Computed values

Experiment gives PbO (Pbcm) a volume of 19.08 Å³/atom (diffraction). revPBE+D3(BJ) gives β-plumbous oxide a V/N of 19.2 A^3/atom.
LAK gives the (11-20) facet of Ga4 In1 P5 in R3m (7.8 Å film) an electron affinity of 3.96 eV.
PBE+D3(BJ) predicts that the neutral niobium vacancy in Mo1 Nb1 S2 Se2 in P-6m2 (24-atom cell, from the pure elements) has an E_form of 5.92 eV.
GGA-PBEsol predicts that a platinum-on-iron substitution (next to 8 Fe) in Co7 Fe9 in Pm-3m (1 in 18) has an a-axis lattice constant of 5.630 Å, an average distance from the dopant site to its 8 nearest neighbors of 2.522 Å and a relative change in mean atomic volume of 1.601 %.
PET-OMAD-S (machine-learned potential) gives Ge2 Hf3 N8 Si1 in Pm (remark: doubtful: the cell and its end members may not have kept one structure) a mixing enthalpy with respect to Pm GeSi2N4 and Pm GeHf2N4 of 27.83 meV atom⁻¹.
GGA-PBE gives the neutral tungsten vacancy in Si2 Ti1 W1 in Pmm2 (32-atom cell, from the pure elements) (remark: doubtful: it includes the strain energy of another functional's geometry) an E_form of 1.49 eV.
GGA-PBEsol predicts that the (11-20) facet of C1 Ge2 Si3 in P3m1 (3.6 Å film) has an ionization energy of 4.94 eV.
GGA-PBEsol predicts that the (11-20) facet of B1 C1 Sc1 in P6_3/mmc (7.3 Å film) has an electron work function of 3.55 eV.
r²SCAN gives a sheet of S3 Sc4 Se1 Te2 (remark: doubtful: it includes the strain energy of another functional's geometry) an E_mix (reference: Sc4SeTe5 and Sc4SeS5 sheets of the same type) of 45.29 meV atom⁻¹.
LDA gives Si5 Sn1 in Imm2 a calculated largest E_g near the Fermi energy of 0.214 eV and a calculated electronic gap between occupied and empty levels of 0.214 eV.
HSE predicts that Cd3 Hg3 S2 Se1 Te3 in Cm (remark: doubtful: it includes the strain energy of another functional's geometry) has a mixing enthalpy with respect to R3m CdHgSeTe and R3m CdHgSTe of -0.431 meV atom⁻¹.
LDA predicts that Pt1 S4 Te4 Zr3 in Pm has a density of states within about 0.4 eV of the Fermi energy of 0.240 states/eV per atom.